r²SCAN run on MgYCuP2 (space group P3m1) finished: cell volume per atom = 18.9 Å³ per atom
HSE06 run on SrCaO2 (space group P-3m1), superlattice with a 3 + 3 repeat finished: CBM effective mass = 0.59 m0
optB88-vdW run on Sc2Ru3Co (space group R-3m) finished: mean density of states in a window of roughly ±0.4 eV centred on EF = 1.091 states/eV per atom, spin polarization near the Fermi level = -15.10 %, highest spin magnetic moment among all atomic sites = 0.632 Bohr magnetons
PBEsol run on Au3GaTe2Se2 (space group Cm), superlattice with a 2 + 2 repeat finished: enthalpy of formation = -0.07 eV per atom
PBEsol run on Fe2PtPdGe2 (space group P4mm) finished: mean density of states in a window of roughly ±0.4 eV centred on EF = 0.736 states/eV per atom, spin polarization near the Fermi level = -69.05 %, highest spin magnetic moment among all atomic sites = 1.947 Bohr magnetons, E_MAE (easy axis > 0) = 0.200 meV atom⁻¹, MCA energy density (+ easy axis, − easy plane) = 2.345 MJ/m³, orbital moment of the most magnetic element = 0.044 Bohr magnetons
PET-OMAD-S (machine-learned potential) run on Nb6TeS (space group Pm-3), superlattice with a 1 + 1 repeat finished: enthalpy of formation = -0.20 eV per atom
PBEsol run on TbYCuInC (space group Pmm2), superlattice with a 2 + 2 repeat finished: cell volume per atom = 19.0 Å³ per atom
HSE06 run on alpha-cristobalite germanium dioxide finished: calculated Eg = 5.55 eV [experiment: GeO2 (rutile, P42/mnm): band gap = 4.6 eV]
HSE06 run on CaPd2GeSi (space group P4/nmm) finished: cell volume per atom = 18.1 Å³ per atom
PET-MAD-S 1.6 (machine-learned potential) run on ZrTiSi (space group Pma2), 2 + 2 superlattice finished: enthalpy of formation = -0.63 eV per atom
PBEsol run on MnRu2Sb (space group P4/mmm) finished: magnetization M = 0.98 μB/atom
LDA run on AuAlZn (space group P4/nmm), superlattice with a 3 + 3 repeat finished: mean density of states in a window of roughly ±0.4 eV centred on EF = 0.336 states/eV per atom
r²SCAN run on Ga4PN2Sb (space group I-4) finished: CBM effective mass = 0.09 m0
PET-MAD-S 1.6 (machine-learned potential) run on PdSn4 (space group Ccce) finished: cell volume per atom = 24.2 Å³ per atom [experiment: volume = 23.55 Å³/atom (diffraction)]
PET-OMat-S (machine-learned potential) run on LuNi2Sb (space group P63/mmc) finished: elastic tensor component C44 = 58.59 GPa, highest zone-center phonon frequency of the computed cell = 208.8 1/cm, Voigt-Reuss-Hill Poisson ratio ν_VRH = 0.309, longitudinal sound speed in the polycrystalline material = 4.262 km s⁻¹, transverse wave speed cT in a polycrystalline solid = 2.240 km s⁻¹, Debye temperature from elastic wave velocities = 290.4 K
r²SCAN run on Sc3BiSe2 (space group Immm) finished: mass density = 6.117 g/cm³, average nearest-neighbor distance ⟨dNN⟩ = 2.758 Å, cell parameter a = 3.987 Å, cell length b = 5.703 Å, lattice parameter c = 11.98 Å, average nearest-neighbor distance around Se (CN = 6) = 2.793 Å
rev-vdW-DF2 run on ZrSeHI, sheet, two layers, turned 180°, Se over H finished: binding energy per unit area between the two layers = 0.290 J m⁻²
vdW-DF3-opt2 run on VPdPt (space group Pmmm), superlattice with a 1 + 1 repeat finished: cell volume per atom = 14.3 Å³ per atom
PBEsol run on AgAuAl2 (space group Pm), superlattice with a 3 + 3 repeat finished: cell volume per atom = 16.6 Å³ per atom
LDA run on Pb3SnSeSTe2 (space group Pm), superlattice with a 2 + 2 repeat (remark: doubtful: the cells may differ in a second way, such as a distortion that only some of them made, so their differences needn't come from the stated change) finished: calculated Eg = 0.46 eV
r²SCAN run on BaLu2O2 (space group I4/mmm) finished: mean density of states in a window of roughly ±0.4 eV centred on EF = 0.449 states/eV per atom
r²SCAN run on Ca4AgAuO6 (space group C2/m), superlattice with a 1 + 1 repeat finished: mean density of states in a window of roughly ±0.4 eV centred on EF = 0.130 states/eV per atom
MS-PBEl run on BaSrHgSn (space group P4/mmm), superlattice with a 2 + 2 repeat finished: mean density of states in a window of roughly ±0.4 eV centred on EF = 0.514 states/eV per atom
PET-OMat-S (machine-learned potential) run on TiMnCo4Sn2 (space group P4/mmm), superlattice with a 1 + 1 repeat finished: enthalpy of formation = -0.24 eV per atom